Q: What does LDA (VWN) give for AlTiCN (space group R3m, No. 160)?
A: The density of states within about 0.2 eV of the Fermi level is 0.069 states/eV per atom.

Q: What does GGA-PBEsol give for TaNbSi (space group P3m1, No. 156)?
A: The energy of formation is -0.06 eV/atom.

Q: What does PET-OMAD-S (machine-learned potential) give for BAlP2 (space group P3m1) (remark: without LO-TO splitting)?
A: The top optical phonon is 680 cm-1.

Task: estimate the LDA result for CaMg2Bi2 (space group P-3m1) (at 4 GPa).
Answer: hole mass (harmonic mean over directions) 0.147 m_e
Measurements on CaMg2Bi2 (P-3m1) at ambient pressure find a hole mass of 0.46 m_e (single crystal, density-of-states mass from room-temperature Seebeck and Hall data).

Task: estimate the LAK result for InAl2P3 (space group P3m1).
Answer: volume 22.6 Å³/atom

Task: estimate the r²SCAN result for AlB2N2P (space group I-4m2, No. 119).
Answer: hole mass (harmonic mean over directions) 0.380 m_e

Task: estimate the r²SCAN result for ZrVC2 (space group R-3m, No. 166).
Answer: resistivity times mean free path, ρλ (in the basal plane) 13.08 10⁻¹⁶ Ω m² and resistivity times mean free path, ρλ (along c) 8.844 10⁻¹⁶ Ω m²

Q: What does GGA-PBE give for TiAgAl2 (space group I-4m2, No. 119)?
A: The density of states within about 0.2 eV of the Fermi level is 0.785 states/eV per atom and the mean Fermi velocity is 3.752 10⁵ m/s.

Q: What does r²SCAN give for KTiS2 (space group P-3m1)?
A: The elastic constant C13 is 32.62 GPa, the elastic constant C33 is 138.7 GPa, the elastic constant C44 is 35.21 GPa, the Drude plasma energy (mean over directions) is 2.929 eV, the Drude plasma energy (in the basal plane) is 3.567 eV and the Drude plasma energy (along c) is 0.536 eV.

Q: What does SCAN give for LiI (space group P63/mmc, No. 194)?
A: The volume is 26.9 Å³/atom.
Experimentally, LiI (Fm-3m) has a volume of 27.00 Å³/atom (diffraction).

Q: What does LDA give for NiCuAl (space group P3m1, No. 156) (remark: without LO-TO splitting)?
A: The top optical phonon is 362 cm-1.

Task: estimate the WC result for SrGe4 (space group I4/mmm, No. 139) (remark: doubtful).
Answer: density of states within about 0.2 eV of the Fermi level 0.379 states/eV per atom